Calculated properties

Compound; Symmetry; Case; Method; Remark; Result; measured
Ir6LiAl5; Cmmm; +1.5% uniaxial strain along [001], other dimensions held; LDA; -; average DOS within approximately ±0.4 eV of the Fermi level 0.211 states/eV per atom; -
Ga2Al8P4Sb5As; C2; +2% biaxial strain in the (001) plane, other dimensions held; HSE06; -; "average distance from each atom to its closest neighbor 2.513 Å; shortest Ga–neighbor distance in the first coordination shell 2.473 Å; longest Ga–X distance (X = first-shell neighbor) 2.642 Å"; -
CsO3Ru; No. 166; -; PBEsol; -; average DOS within approximately ±0.2 eV of the Fermi level 0.458 states/eV per atom; -
Cu2AlBO4; I-4; -; SevenNet-l3i5 (machine-learned potential); -; formation energy -1.7 eV/atom; -
CoFePd6; No. 123; -; PET-OMat-S (machine-learned potential); -; "second-order elastic constant C44 89.78 GPa; Poisson's ratio (Voigt–Reuss–Hill average) 0.308; polycrystalline longitudinal sound velocity 4.611 km/s; transverse acoustic velocity vT in polycrystalline form 2.431 km/s; elastic-constant Debye temperature TD 331.4 K"; -
Ca8F8SeTe3; No. 12; lattice fixed to that of Ca8Te3SeH8; r²SCAN; -; calculated direct gap Eg,dir 2.327 eV; -
Mg2ScNbO6; Fm-3m; -; HSE06; -; calculated direct gap Eg,dir 2.449 eV; -
K2NiF4-type La2NiO4; -; under biaxial strain of -1% in the (001) plane; r²SCAN; -; "average DOS within approximately ±0.2 eV of the Fermi level 0.061 states/eV per atom; degree of spin polarisation around EF 6.32 %; largest single-site spin moment (m_max) 1.640 μ_B; E_strained − E_unstrained 2.359 meV/atom; average in-plane stress (tensile positive) -2.499 GPa"; unstrained La2NiO4 (P42/ncm): ordered moment = 1.7 μB (for Ni, roughly)
Li4O5U; No. 87; under biaxial strain of +2.25% in the (001) plane; PBEsol; without LO-TO splitting; top zone-centre optical mode 690 cm⁻¹; -
Co4Rh5Zn; No. 123; -; r²SCAN; -; magnetization M 1.3 μ_B/atom; -
niobium monocarbide (NbC); No. 187; under uniaxial strain of -1.6% in the [0001] direction; HSE06; -; calculated electronic band gap 0.0 eV; unstrained NbC (phase not stated): band gap = 0 eV (a metal, no gap)
InYAl2N4; P3m1; -3% biaxial strain in the (0001) plane; PET-OMat-S (machine-learned potential); -; volume per atom 13 Å3/atom; -